Simulation summary

Compound; Symmetry; Case; Theory; Remark; Result; measured
Ag3Au5S4; P1; -; r2SCAN+rVV10; -; "density 9.77 g/cm³; cohesive energy 3.49 eV/atom"; -
Ho3Ni3Ga; Cmcm, #63; -; r²SCAN; 4f moments left out; net magnetic moment 0.00 μB per atom; -
TlHgF3; R3c, #161; -; HSE06; -; "theoretical least direct gap 3.87 eV; density 8.26 g/cm³; energy above competing phases 25 meV/atom"; -
Li2MnF4; C2/m, #12; element: Li; r2SCAN+U; -; "mean binding energy of the Li 4.74 eV per atom; mean voltage for removing all the Li 4.74 V; swelling with the Li, against the emptied crystal 28.7 %; energy above rivals with all the Li removed 43 meV per atom; specific energy as a cathode for Li 1753 Wh/kg"; -
cubic spinel ZIS; -; start: r²SCAN; GW (G0W0@r2SCAN); -; theoretical band gap 2.66 eV; band gap = 2.0 eV (powder, UV-vis absorption edge)
Ca2SBr2; P63/mmc, #194; -; r2SCAN+rVV10; -; net magnetic moment 0.00 μB per atom; -
vacancy-ordered double perovskite rubidium hexachlorozirconate; -; -; HSE06; -; theoretical band gap 4.90 eV; -
CsVMoCl6; P3m1, #156; -; PBE; -; "largest atomic moment 2.03 μB; magnetisation 0.00 T"; -
TiNbO4; P-1; -; r2SCAN+D4; -; density 5.19 g/cm³; -
TiSn2O4; P21/c, #14; -; r²SCAN; -; net magnetic moment 0.00 μB per atom; -
Na2Nb4O11; C2/m, #12; -; r²SCAN; -; "density 4.92 g/cm³; energy above competing phases 60 meV/atom; cohesive energy 6.23 eV/atom"; Na2Nb4O11 (C2/c): density = 4.75 g/cm³ (directly measured density)
ZrTe3I2O18; P-3, #147; -; diffusion Monte Carlo on cohesion (with LDA's fixed nodes, against r2SCAN); -; correction by diffusion Monte Carlo to the cohesive energy -0.30 eV per atom; -